{"compound": "rock-salt scandium arsenide", "method": "MACE-MPA-0 (machine-learned potential)", "volume [Å³ per atom]": 20.7, "experiment": "volume = 20.39 Å³/atom (diffraction)"}